DFT results

Zn₂GaPN₄ in I-4, No. 82 / DFT-PBEsol / volume per atom 10.6 Å³/atom
MgMnRhPt in F-43m, No. 216 / MACE-MPA-0 (machine-learned potential) / volume per atom 14.9 Å³/atom
HfFeIrGa in F-43m / PET-OMat-S (machine-learned potential) / volume per atom 14.8 Å³/atom
Cu₂Sb₂O₂SSe in P4mm, No. 99 / DFT (r2SCAN) / volume per atom 15.8 Å³/atom
AgHg₃SbO₆ in R-3c, No. 167 / DFT-PBEsol / volume per atom 15.2 Å³/atom [measured: volume = 15.32 Å³/atom (293 K, diffraction)]
Sr2Cu2CoO2S2 in I4/mmm / DFT-PBEsol / volume per atom 14.9 Å³/atom [measured: volume = 15.68 Å³/atom (diffraction)]
LaRhGa4Ge2 in P4/mmm / BEEF-vdW / volume per atom 19.9 Å³/atom
Al5N2PSb2 in Imm2 / SevenNet-l3i5 (machine-learned potential) / volume per atom 17.4 Å³/atom